Calculated properties

In the lab, the (111) surface of Cu2O (Pn-3m) shows an ionisation energy of 5.78 eV ((111) face, 90 K, 6 eV laser photoemission). Calculations on the cuprous oxide(1 1 1) surface (space group Pn3̄m) (12.2 Å thick film) with r2SCAN yield an ionisation energy of 4.75 eV.
With PBEsol, we obtain for the (11-20) surface of InAlN2 (space group P3m1) (5.0 Å film) an ionisation energy of 5.18 eV.
With r2SCAN, we obtain for the orthorhombic calcium chloride(0 1 0) surface (space group Pnnm) (12.8 Å thick film) an ionisation energy of 8.14 eV.
With LDA, we obtain for a sheet of rhombohedral CrCl3 (space group R-3) (1 layer) an ionisation energy of 6.53 eV.
With PBE, we obtain for the rutile hafnium oxide(0 0 1) surface (8.1 Å thick film) an ionisation energy of 5.22 eV.
Calculations on a 2D form of ordered WSe₁.₅S₀.₅ (space group Cm) (1-layer-thick film) with LDA yield an ionisation energy of 5.68 eV.
Calculations on a 2D form of O1-nickel dioxide (3L) with revPBE yield an ionisation energy of 7.79 eV.
Calculations on the (112̄0) face of strontium silver arsenide SrAgAs (space group P6₃/mmc) (8.9 Å thick film) with PBE yield an ionisation energy of 3.66 eV.
Calculations on a 2D form of orthorhombic silicon phosphide (2L) with LDA yield an ionisation energy of 5.68 eV.
With LAK, we obtain for the (0 1 0) face of niobium vanadium oxide NbVO₅ (space group Cm) (9.3 Å thick film) an ionisation energy of 7.00 eV.
Calculations on the ordered AlAs₀.₅Sb₀.₅(112̄0) surface (space group R3m) (4.2 Å thick film) with r2SCAN+rVV10 yield an ionisation energy of 5.67 eV.
Calculations on the (100) surface of BAlN2 (space group Pmn21) (12.7 Å film) with PBE0@PBE yield an ionisation energy of 6.22 eV.